{"compound": "Ga6InO28Si8Tc", "space_group": "P1, no. 1", "method": "DFT (r2SCAN)", "remark": "the magnetic order is undecided", "net magnetization [μ_B/atom]": 0.0}
{"compound": "Ga2GeSe2Si", "space_group": "R-3m, no. 166", "method": "r2SCAN+rVV10", "net magnetization [μ_B/atom]": 0.0}
{"compound": "Nb3O4N2", "space_group": "P42/n", "method": "DFT (r2SCAN)", "net magnetization [μ_B/atom]": 0.0}
{"compound": "CuO13TaTi5", "space_group": "Cm, no. 8", "method": "hybrid DFT (HSE06)", "net magnetization [μ_B/atom]": 0.0}
{"compound": "S14SiTi6", "space_group": "R-3, no. 148", "method": "HSE06+D3", "net magnetization [μ_B/atom]": 0.0}
{"compound": "Y7Co6Al5", "space_group": "Pmn21", "method": "DFT (r2SCAN)", "net magnetization [μ_B/atom]": 0.0}
{"compound": "Rb2NaLi4SbTe2", "space_group": "I4/mmm", "method": "HSE06+D3", "net magnetization [μ_B/atom]": 0.0}
{"compound": "full-Heusler Fe2MnSi", "observed": "saturation moment per atom 0.525 μB (magnetization)", "method": "DFT (r2SCAN)", "net magnetization [μ_B/atom]": 0.0}
{"compound": "CCl14Ti6", "space_group": "Cmce, no. 64", "method": "r2SCAN+U", "net magnetization [μ_B/atom]": 0.0}
{"compound": "BrClLi4O", "space_group": "P4/nmm, no. 129", "method": "DFT (r2SCAN)", "net magnetization [μ_B/atom]": 0.0}
{"compound": "Sc2Hf3N6", "space_group": "C2/m", "method": "DFT (r2SCAN)", "net magnetization [μ_B/atom]": 0.0}
{"compound": "Ba2Sc3Sn2O2", "space_group": "I4/mmm", "method": "DFT (r2SCAN)", "remark": "the magnetic order is undecided", "net magnetization [μ_B/atom]": 0.1}